| compound | symmetry | case | method | remark | result | observed |
|---|---|---|---|---|---|---|
| MnFeCo6 | Cmmm | - | DFT-PBEsol | doubtful | magnetic moment 0.92 Bohr magnetons per atom | - |
| GaTi<sub>6</sub>Zn | Pm-3 | ε<sub>biax</sub> = +4.5% in the (001) plane, all other strains zero | SOGGA | - | calculated bandgap 0.00 eV | - |
| Pb5ZnSe6 | C2/m | +2% uniaxial strain along [001] | DFT (r2SCAN) | - | strain energy per atom 1.646 meV/atom; longitudinal stress in uniaxial tension (+) or compression (−) 0.968 GPa | - |
| Ag<sub>2</sub>CuO<sub>4</sub>P | P1 | - | SevenNet-l3i5 (machine-learned potential) | without LO-TO splitting | highest-frequency Γ mode without LO–TO splitting 949 1/cm | - |
| Bi<sub>2</sub>CaO<sub>6</sub>Ti | R3 | under 16 GPa pressure | AM05 | - | calculated bandgap 2.73 eV | - |
| NaPbSbZn | F-43m | - | DFT-PBEsol | - | lowest Γ-point phonon frequency excluding acoustic modes (imaginary reported as negative) 66.50 1/cm | - |
| Ga<sub>4</sub>InP<sub>4</sub>Sb | Imm2 | ε<sub>biax</sub> = +1% in the (001) plane | hybrid DFT (HSE06) | - | average volume per atom 23.0 A^3/atom | - |
| Ag<sub>2</sub>Al<sub>3</sub>Cu<sub>2</sub> | I4mm | - | DFT (r2SCAN) | - | average volume per atom 14.8 A^3/atom | - |
| Ti2Nb2RuAl7 | Imm2 | - | TASK | - | average DOS within approximately ±0.4 eV of the Fermi level 0.480 states/eV per atom | - |
| CHfNbS | P3m1 | - | MACE-MPA-0 (machine-learned potential) | - | K<sub>0</sub> 185 GPa | - |
| Mg<sub>2</sub>PbSn<sub>2</sub>Te<sub>5</sub> | I4mm | - | GW (G₀W₀@HSE06) | - | calculated bandgap 0.80 eV | - |
| La<sub>3</sub>Te<sub>4</sub> | R-3m | - | hybrid DFT (HSE06) | - | calculated bandgap 0.00 eV | - |
| W2Ru5 | R-3m | -1.2% biaxial strain in the (0001) plane | DFT (r2SCAN) | - | average volume per atom 14.1 A^3/atom | - |
| Pt<sub>2</sub>Sn<sub>2</sub>TaTe<sub>10</sub> | C2/m | - | r2SCAN+D3(BJ) | - | ΔE<sub>f</sub> -0.25 eV per atom | - |
| As<sub>3</sub>SbTe<sub>6</sub> | P2<sub>1</sub>/m | - | HSEsol | - | calculated bandgap 0.64 eV | - |
| VReSe3Te | Pm | - | TASK | - | average DOS within approximately ±0.2 eV of the Fermi level 0.269 states/eV per atom | - |
| CrHfTi | Imma | - | DFT (r2SCAN) | - | K<sub>0</sub> 140 GPa | - |
| C7H4Br2O | P21/m | - | r2SCAN+rVV10 | - | directional harmonic mean hole mass ⟨1/m<sub>h</sub>*⟩⁻¹ 1.206 m_e | - |
| O<sub>2</sub>SrZn | R-3m | ε<sub>biax</sub> = +1% in the (10-10) plane | DSH | - | calculated lowest direct band-gap energy E<sub>dir</sub> 5.802 eV | O2SrZn (Pnma): band gap 3.95 eV (nanostructure, optical absorption edge) |
| TiCo4Cu3 | I4/mmm | at 9 GPa | GAM | doubtful | magnetic moment 0.69 Bohr magnetons per atom | - |
| Al<sub>5</sub>MgSc<sub>4</sub> | P4/mmm | ε<sub>biax</sub> = +3% in the (001) plane, all other strains zero | DFT-PBEsol | - | calculated bandgap 0.00 eV | - |
| Br | I-43m | - | HSE06+D3 | - | density ρ 2.020 g/cc; mean nearest-neighbor separation 2.273 Å; unit-cell parameter a 10.17 Å; average Br-site bond length (first coordination sphere) 2.273 Å | Br2 (orthorhombic, Cmce): density 4.1 g/cm³ |
| CdHg<sub>2</sub>S<sub>5</sub>Zn<sub>2</sub> | R3m | - | M06-HF | - | calculated bandgap 6.01 eV | - |
| MnNi<sub>14</sub>Sn | P4/mmm | - | r2SCAN+rVV10 | doubtful: it includes the strain energy of another functional's geometry | ΔE<sub>f</sub> -0.05 eV per atom | - |